β-ammonium carbamate (NH4CH2O2N): theory against experiment

Volume: experiment: 7.86 Å³/atom (diffraction) | calculated: r2SCAN+rVV10 7.63 Å³/atom